Calculated properties

* wurtzite indium nitride [P63mc], (11-20) slab, film thickness 5.3 Å: DFT-PBEsol E_vac − E_CBM 4.9 eV; vs lab value: InN (P63mc): electron affinity 5.7 eV
* Al3P2As [Imm2], (010) surface, 5.9 Å film: DFT-PBEsol E_vac − E_CBM 5.2 eV
* CuBiOTe [P4/nmm], (100) surface, 8.1 Å film: DFT-PBE E_vac − E_CBM 3.7 eV
* InGaNAs [R3m], (11-20) slab, film thickness 7.4 Å: DFT-r2SCAN E_vac − E_CBM 4.5 eV
* YSc2N3 [Immm], (010) slab, film thickness 9.3 Å: DFT (LDA) E_vac − E_CBM 3.3 eV
* HfMoN2 [P-6m2], (11-20) surface, 4.5 Å film: DFT-r2SCAN E_vac − E_CBM 3.5 eV
* Al4N3F3 [C2], (100) slab, film thickness 16.2 Å: DFT-PBEsol E_vac − E_CBM 3.2 eV
* KTlI2 [P4/mmm], (110) slab, film thickness 12.2 Å: DFT-PBE E_vac − E_CBM 2.7 eV
* ordered CsMg0.5Cd0.5Br3 [P-3m1], (10-10) slab, film thickness 13.1 Å: DFT-r2SCAN E_vac − E_CBM 2.1 eV
* MoS2, sheet: revPBE E_vac − E_CBM 4.1 eV
* Sb4Se3Te3 [C2/m], sheet, 2 layers: DFT-PBE E_vac − E_CBM 4.4 eV
* Ga5As4Sb [Cm], (010) surface, 8.1 Å film: DFT-PBEsol E_vac − E_CBM 4.0 eV
* delafossite CuRhO2 [R-3m], (11-20) slab, film thickness 4.6 Å: PW91 E_vac − E_CBM 4.5 eV
* ordered Bi2S0.5Se2.5 [C2/m], atomically thin sheet, N = 2 layers: DFT (LDA) E_vac − E_CBM 5.4 eV
* chalcopyrite copper indium diselenide, (110) slab, film thickness 4.1 Å: revPBE+D3 E_vac − E_CBM 3.8 eV; vs lab value: CuInSe2 (I-42d): electron affinity 4.58 eV
* zinc-blende GaP [F-43m], (110) surface, 9.6 Å film: DFT-PBEsol E_vac − E_CBM 4.5 eV; vs lab value: electron affinity 3.45 eV (single crystal, (110) face, cleaved surface, approximate preliminary value, photoemission)
* ScGaO3 [C2/m], (100) slab, film thickness 6.3 Å: DFT-PBEsol E_vac − E_CBM 3.2 eV
* maslovite (PtBiTe), (001) slab, film thickness 6.8 Å: DFT-PBEsol E_vac − E_CBM 4.3 eV
* CdSbS2Br [C2/m], (010) slab, film thickness 7.8 Å: HSE06@PBE E_vac − E_CBM 3.9 eV
* β-Sn3N4 [P63/m], (10-10) surface, 7.6 Å film: DFT-r2SCAN E_vac − E_CBM 6.0 eV
* theta-Al2O3 [C2/m], (001) surface, 16.5 Å film: DFT-r2SCAN E_vac − E_CBM 3.2 eV; vs lab value: Al2O3 (phase not stated): electron affinity 1 eV
* ordered Cd0.75Hg0.25Te [Cm], (010) slab, film thickness 11.5 Å: DFT (LDA) E_vac − E_CBM 4.2 eV
* ZrTi2SnS8 [P2], atomically thin sheet, 1L: rev-vdW-DF2 (remark: doubtful: the cell's symmetry or starting geometry may have kept it from a lower structure) E_vac − E_CBM 6.2 eV
* thortveitite-type In2Ge2O7 [C2/m], (110) surface, 10.5 Å film: DFT-PBE E_vac − E_CBM 5.6 eV
* ZrGeTe4 [Cmc21], (110) slab, film thickness 3.9 Å: DFT-r2SCAN E_vac − E_CBM 3.8 eV
* GeSi2N4 [P21/m], (010) slab, film thickness 7.4 Å: DFT-PBEsol E_vac − E_CBM 4.8 eV
* orthorhombic MgGeN2 [Pna21], (100) surface, 8.3 Å film: HSE03 E_vac − E_CBM 3.2 eV
* ordered W0.5Mo0.5O3 [Pm], atomically thin sheet, N = 2 layers: DFT (LDA) (remark: doubtful) E_vac − E_CBM 8.3 eV
* ordered SrSe0.5S0.5 [P4/mmm], (110) slab, film thickness 15.5 Å: DFT-PBE E_vac − E_CBM 2.2 eV
* wurtzite cadmium telluride, (10-10) slab, film thickness 16.2 Å: HSE06@PBE E_vac − E_CBM 4.0 eV; vs lab value: CdTe (F-43m): electron affinity 4.28 eV
* MnSeO3 (manganese selenite) [Pnma], (100) slab, film thickness 6.0 Å: DFT-r2SCAN (remark: not the ground state) E_vac − E_CBM 3.7 eV
* TiSnS4 [Imma], (110) slab, film thickness 7.6 Å: DFT (LDA) E_vac − E_CBM 5.8 eV